First-principles data

r2SCAN run on KTlI2 [Cm] finished: average volume per atom = 48.0 Å^3/atom
r2SCAN run on OsAsTe [P21/c], no spin finished: average volume per atom = 20.1 Å^3/atom
r2SCAN+U run on CuNiO(SO4) [P-1] finished: average volume per atom = 11.7 Å^3/atom
PBE run on Ta4Os2B3 [Pmma] finished: average volume per atom = 12.9 Å^3/atom
r2SCAN run on YRh2SnSi [P4/nmm] finished: average volume per atom = 18.3 Å^3/atom
r2SCAN run on Ti3Ru3Ge2P [P-62m] finished: average volume per atom = 14.4 Å^3/atom
r2SCAN+rVV10 run on NbSiO4 [I41/amd] finished: average volume per atom = 10.6 Å^3/atom
PBE run on GeO2 [I-43m] finished: average volume per atom = 20.7 Å^3/atom [measured: GeO2 (P42/mnm): volume 9.26 Å³/atom (diffraction)]